According to rev-vdW-DF2, hafnium disulphide [#194] has a mean atomic volume of 22.0 Å³ per atom. At the PBEsol level, AuBiInNi$_{2}$ [#156] shows a mean atomic volume of 17.7 Å³ per atom. According to PBEsol, Bi$_{2}$GeSe$_{2}$Te$_{2}$ [#166] has a mean atomic volume of 27.6 Å³ per atom. According to MACE-MPA-0 (machine-learned potential), BaSrZr2O6 [Fm-3m] has a mean atomic volume of 15.1 Å³ per atom. According to PBEsol, CN$_{2}$Ti$_{3}$ [#139] has a mean atomic volume of 9.5 Å³ per atom. According to PBE, cinnabar HgTe [P3121] has a mean atomic volume of 33.8 Å³ per atom. As measured, HgTe (F-43m) has a volume of 33.85 Å³/atom (diffraction). According to PET-OMat-S (machine-learned potential), B2 FeTi has a mean atomic volume of 12.9 Å³ per atom. Experiment gives it a volume of 13.18 Å³/atom (diffraction). At the PBEsol level, B$_{2}$InP$_{3}$ [#44] shows a mean atomic volume of 15.1 Å³ per atom. According to PBE, Mg$_{2}$O$_{3}$Zn [#36] has a mean atomic volume of 12.2 Å³ per atom. According to r²SCAN+rVV10, Sr2MgMoO6 [I4/m] has a mean atomic volume of 12.2 Å³ per atom. As measured, Sr2MgMoO6 (P-1) has a volume of 12.27 Å³/atom (diffraction). According to PET-OMAD-S (machine-learned potential), I$_{6}$InPb$_{2}$Tl [#38] has a mean atomic volume of 39.3 Å³ per atom. At the CHGNet 0.3.0 (machine-learned potential) level, Li2MnFeAs2O8 [Pmc21] (remark: not the ground state) shows a mean atomic volume of 11.9 Å³ per atom. According to PBEsol, Ge$_{2}$NiRu [#4] has a mean atomic volume of 13.3 Å³ per atom. According to MACE-MPA-0 (machine-learned potential), rocksalt table salt has a mean atomic volume of 23.3 Å³ per atom. In experiments on it, the volume is 21.99 Å³/atom (293 K, diffraction). According to SevenNet-0 (machine-learned potential), rocksalt zirconium monocarbide [#225] has a mean atomic volume of 13.2 Å³ per atom. In the lab, ZrC (Fm-3m) shows a volume of 12.98 Å³/atom (298 K, diffraction). At the PET-OMat-S (machine-learned potential) level, Co$_{4}$LaZn [#187] shows a mean atomic volume of 15.0 Å³ per atom.